Calculated properties

Formula  Space group  Case  Functional  Remark  Result  lab value
CsRb3Ni2Bi4  No. 38  -  r²SCAN  -  formation energy per atom -0.31 eV atom⁻¹  -
Sr3MgIn2 (110) surface  No. 123  5.7 Å slab  HSE06  doubtful: it includes the strain energy of another functional's geometry  surface energy per unit area 0.52 J m⁻²  -
Cd3Hg2ZnTe6  No. 1  neutral F interstitial, 36-atom simulation cell, with respect to the elemental phases  optB88-vdW  doubtful: it includes the strain energy of another functional's geometry  ΔE_f -2.50 eV  -
PtAg3  -  (010) film, about 8 Å thick ({110} on the underlying cubic axes)  GGA-PBEsol  doubtful  density of states within about 0.2 eV of the Fermi energy 0.287 states/eV per atom  -
CaFeGaO4  No. 63  neutral O vacancy (4-fold site), 28-atom simulation cell, with respect to the elemental phases  GGA-PBEsol  -  ΔE_f 4.29 eV  -
CdSn2O2Br2  -  freestanding sheet  LAK  -  theoretical largest gap near E_F 2.952 eV; theoretical HOMO-LUMO energy gap ΔE_HL 2.952 eV  -
VAl12  No. 204  Ge-on-Al substitution, 1/24 substitution  r²SCAN  -  a-axis length 7.520 Å; average of the 11 shortest interatomic distances from the doping site 2.815 Å; relative change in volume per atom -0.205 %  -
Cs5AuO2Te  P4/mmm  -  r²SCAN  doubtful  electron effective mass m* 1.03 m_e  -
CdGa2GeO6  No. 15  -  HSE06  -  theoretical band gap E_g 3.50 eV  -
Fe2PtPdNi2  P4/mmm  -  EAM (force field)  doubtful: it relaxed to a cell whose proportions differ from the given one's by over 8%  lowest zone-centre optic mode frequency (negative when imaginary) 83.65 cm⁻¹  -
HgZn3SeTe3  R3m  -  GGA-PBEsol  -  stiffness matrix element C33 93.15 GPa; stiffness matrix element C44 18.20 GPa; Voigt-Reuss-Hill Poisson ratio ν_VRH 0.319  -
NbPd9Al2  No. 123  neutral Pd vacancy (site 2 of 4), 48-atom simulation cell, with respect to the elemental phases  r²SCAN  -  ΔE_f 1.63 eV  -
Mg6YTi  No. 123  La-on-Y substitution, 1/4 substitution  PBEsol+DMFT  -  largest persistent d-electron local moment in the paramagnet 2.154 μ_B; largest equal-time local magnetic moment of any d shell 2.585 μ_B  -
CaPtH4  -  (001) surface slab, ~10 Å thick, indexed on the ordered crystal's axes, outermost H replaced by Br  HSE12  doubtful: this k-mesh is coarse for a metal  electron work function 3.26 eV  -
MgIr2In  No. 123  neutral Ir-on-Mg antisite defect, 32-atom supercell  v2-sregTM  -  density of states within about 0.4 eV of the Fermi energy 0.396 states/eV per atom  -
Tl2MnSnCl6  No. 148  -  HISS  not the ground state  hole effective mass m_h* harmonically averaged over directions 0.522 m_e; maximum local spin moment 4.595 μ_B  -
YIr4Ga6 (001) surface  No. 121  13.8 Å slab  r²SCAN+SOC  -  electron work function 4.62 eV  -
Sn2AsTe  R3m  (11-20) surface, 4.1 Å film  r²SCAN+rVV10  doubtful: it includes the strain energy of another functional's geometry  surface energy per unit area 0.39 J m⁻²  -
Fe  No. 191  -  r²SCAN  doubtful: it relaxed to a cell whose proportions differ from the given one's by over 8%  cell volume per atom 12.5 Å³/atom  Fe (Im-3m): volume = 11.64 Å³/atom (10 K, diffraction)
Sc3HfC2S2 (11-20) surface  No. 156  8.5 Å slab  GGA-PBEsol  -  surface energy per unit area 2.07 J m⁻²  -
ZrSHCl  No. 160  neutral Cl interstitial, 28-atom simulation cell, with respect to the elemental phases  r²SCAN+rVV10  doubtful: it includes the strain energy of another functional's geometry  ΔE_f 2.87 eV  -
V2OF4  No. 2  Sn-on-vanadium substitution, 1/8 substitution  r²SCAN+D3(BJ)-ATM  -  net spin magnetisation per cell 13 μ_B; maximum local spin moment 1.704 μ_B  -
VPd6Au2  No. 12  -  r²SCAN  -  density of states within about 0.4 eV of the Fermi energy 0.848 states/eV per atom; spin polarization around the Fermi energy 30.04 %; maximum local spin moment 1.734 μ_B  -
Pt7Sn3 (100) surface  No. 12  22.8 Å slab  HISS  -  theoretical band gap E_g 0.00 eV  -
Sn2SbTeSe3  C2  -  SevenNet-0 (machine-learned potential)  -  cell volume per atom 31.2 Å³/atom  -
Ti2Cr2GaS8  No. 44  -  SCAN+rVV10  -  density of states within about 0.4 eV of the Fermi energy 0.116 states/eV per atom; spin polarization around the Fermi energy 51.14 %; maximum local spin moment 2.874 μ_B  -
V3AgS6  No. 148  -  r²SCAN  -  formation energy per atom -0.89 eV atom⁻¹  -
Cd3Zn3Se5Te  No. 156  Cl-on-Se substitution (site 2 of 5), 1/15 substitution  GAM  -  substitution energy E_sub 0.08 eV  -
1T-HfSe2  -  freestanding sheet, 2 monolayers  r²SCAN+D3(BJ)  -  mean NN distance 2.664 Å; distance between the outermost atomic planes 9.329 Å; mean interlayer spacing ⟨d⟩ 6.223 Å  -
CdSe  No. 136  -  HISS  -  theoretical lowest direct band-gap energy E_dir 2.046 eV  CdSe (α, P63mc): band gap = 1.74 eV (298 K)
Pd6Ag2Cu3  R-3m  Cd substituting for Pd (next to 3 Ag and 9 Pd), 5.56% Cd  GGA-PBEsol  -  density of states within about 0.4 eV of the Fermi energy 0.626 states/eV per atom  -
CsCdAs  No. 129  -  r²SCAN+rVV10  -  theoretical band gap E_g 0.46 eV  -